Simulation summary

formula; space group; system; method; remark; result; experiment
KHSO3; P-1; on the lattice of KHSeO3; HSE06+BSE; -; "binding energy of the lowest direct exciton 2.235 eV; energy of the lowest bright exciton 4.420 eV; refractive index at 589 nm with excitons 1.696"; -
trigonal Cd2PbSe2Te; P3m1; -; SCAN; -; density of states within about 0.2 eV of the Fermi level 0.053 states/eV per atom; -
orthorhombic Al2MgSe4; Aem2; -; DFT (LDA); -; mean electron effective mass 0.22 electron masses; -
trigonal AuPdSb2; P-3m1; external pressure of 1 GPa; DFT-r2SCAN; -; "density of states within about 0.2 eV of the Fermi level 0.391 states/eV per atom; mean Fermi velocity 8.009 10⁵ m/s"; -
orthorhombic Ag2MgSe4Te; Imma; ε_biax = +1% in the (010) plane, all other strains zero; DFT-PBEsol; -; theoretical band gap 0.0 eV; -
HfPd3Si5; Imm2; -; MACE-MPA-0 (machine-learned potential); without LO-TO splitting; highest zone-center phonon frequency 295 cm⁻¹; -
orthorhombic AlGa2P3; F222; -; DFT-PBEsol; -; "density 4.486 g/cm³; mean distance to the nearest neighbour 2.478 Å; lattice constant a 2.790 Å; lattice constant b 6.765 Å; lattice constant c 20.34 Å; mean distance from the P site to its 6 nearest neighbours 2.593 Å"; -
rhombohedral Ti; R-3m; -; AM05; -; "density of states within about 0.2 eV of the Fermi level 1.268 states/eV per atom; mean Fermi velocity 2.686 10⁵ m/s"; -
hexagonal NaNbS2; P-6m2; -; DFT-HSE06; -; volume 18 Å³ per atom; NaNbS2 (P63/mmc): volume 17.81 Å³/atom (diffraction)
monoclinic CaO3Se; P21/c; (010) plane strained biaxially by -1.5%; DFT-HSE06; -; theoretical smallest direct gap 6.100 eV; -
tetragonal AgCrTa2; P4/mmm; -; DFT-PBEsol; -; lowest optical phonon at the zone centre (negative if imaginary) 81.24 cm⁻¹; -
triclinic BeLi2SiTe4; P1; ε_biax = +4.5% in the (001) plane, all other strains zero; DFT-HSE06; doubtful; mean electron effective mass 0.50 electron masses; -
monoclinic CoNi2; C2/m; ε_[010] = -2%, uniaxial; PBEsol+DMFT; -; theoretical band gap 0.0 eV; -
orthorhombic LaZn4; Cmcm; -; DFT-PBEsol; -; volume 19 Å³ per atom; volume 20.01 Å³/atom (296 K, diffraction)
tetragonal Al4Co3Rh; P4/mmm; ε_[001] = +2.25%, uniaxial; MACE-MPA-0 (machine-learned potential); -; volume 12 Å³ per atom; -
triclinic AgCu3Hf2S4Se2; P1; -; PET-OMat-S (machine-learned potential); without LO-TO splitting; highest zone-center phonon frequency 380 cm⁻¹; -